| formula | space group | system | functional | remark | theoretical band gap [eV] | experimental value |
|---|---|---|---|---|---|---|
| Ca6Sn2O | Fm-3m | - | r²SCANh | - | 0.86 | - |
| Rh8CuAu | P4/m | - | HSE06 hybrid DFT | - | 0.00 | - |
| GaSe | C2/m, #12 | with the lattice vectors of GaTe | HSEsol | - | 1.31 | unstrained GaSe (P-6m2): band gap = 1.98 eV (modulated reflectance at room temperature) |
| Ba₄Pt₂ZnCuSb₄ | Imm2, #44 | under uniaxial strain of -3% in the [001] direction, other dimensions fixed | GGA-PBEsol | - | 0.00 | - |
| Pd5In | R32 | on the lattice of Ag5In | GGA-PBEsol | - | 0.00 | - |
| LuAlTa2O8 | Cmmm | on the lattice of ScAlTa2O8 | mBEEF | - | 2.92 | - |
| KMgBN₂ | I4̄m2, #119 | - | evGW@r²SCAN | - | 3.29 | - |
| ScAl2N3 | P3m1 | - | HSE06 hybrid DFT | - | 4.14 | - |
| BeMg₃Te₄ | P4̄3m, #215 | - | HSE06 hybrid DFT | - | 3.24 | - |
| LaAs₂O₄I | P4/mmm, #123 | - | HLE17 | - | 0.00 | - |
| Rh₃Co | Pm3̄m, #221 | - | DFT-LDA | - | 0.00 | - |
| LaRu₂Sb₂ | I4/mmm, #139 | - | HSEsol | - | 0.00 | - |
| zinc-blende ZnS | F-43m | +1% biaxial strain in the (110) plane | DD-PBE0 | - | 3.26 | unstrained ZnS (sphalerite, F-43m): band gap = 3.6 eV |
| Ba₂Sc₂O₅ | P4/mmm, #123 | under an applied pressure of 6 GPa | DD-PBE0 | - | 3.64 | - |
| alpha-HgS | - | biaxially strained by -4.5% in the (101̄0) plane, cell otherwise fixed | r²SCAN+D3(BJ) | doubtful: two programs disagree under rev-vdW-DF2 | 1.30 | unstrained HgS (α (cinnabar, hexagonal), P3121): band gap = 2.0 eV |
| SrNb₂O₆ | Pbam, #55 | - | HSE06 hybrid DFT | - | 4.16 | SrNb2O6 (P21/c): band gap = 4.18 eV (powder, UV-vis diffuse reflectance absorption edge) |
| H₂Pb₂SOI₂ | Cm, #8 | - | GW (G0W0 from PBEsol) | - | 2.75 | - |
| Hg₄Zn₂S₃Se₃ | P3m1, #156 | biaxially strained by -2.25% in the (0001) plane, cell otherwise fixed | DFT-LDA | - | 0.00 | - |
| Nd₂Ni₂GeSi | P6̄m2, #187 | - | GGA-PBEsol | - | 0.00 | - |
| Y₂H₂SeS₃ | Pm, #6 | under uniaxial strain of +1.5% in the [010] direction, other dimensions fixed | DD-r²SCANH | - | 3.70 | - |
| Tl₂Ga₂S₃Te | P3m1, #156 | - | GW (G0W0 from PBE) | - | 0.37 | - |
| Mg₂Cd₃SSe₄ | R3m, #160 | biaxially strained by +1.5% in the (0001) plane, cell otherwise fixed | r²SCAN0 | - | 2.93 | - |
| MgCd₄S₅ | R3m, #160 | -1.2% (112̄0) biaxial strain | PBE0 | - | 3.02 | - |
| Ca₂Ge₃ | C2/m, #12 | - | r²SCAN+rVV10 | - | 0.00 | - |
| Ti₅In | P6̄2m, #189 | -0.5% (0001) biaxial strain | HSE06 hybrid DFT | - | 0.00 | - |
| CdInGaSe₂Te₂ | C2, #5 | uniaxial [001] strain of -2.4% | AM05 | - | 0.92 | - |
| Cd₂Sn₂S₃Se | R3m, #160 | - | TPSSh | - | 0.44 | - |
| In4SbPBi2 | I-4 | +1% biaxial strain in the (001) plane | r²SCAN+rVV10 | - | 0.00 | - |
| HgP₂ | I4₁22, #98 | - | SOGGA | - | 0.00 | - |
| AgCuTl₂S₄ | I4̄2m, #121 | biaxially strained by +3.6% in the (001) plane, cell otherwise fixed | DFT-LDA | - | 0.00 | - |
| AgRhPbS₄ | Imma, #74 | - | evGW0@r²SCAN | - | 0.61 | - |
| SrCaZn₂Cl₈ | I4̄, #82 | strained +5.4% in shear between [001] and [110] | DD-PBE0 | - | 7.35 | - |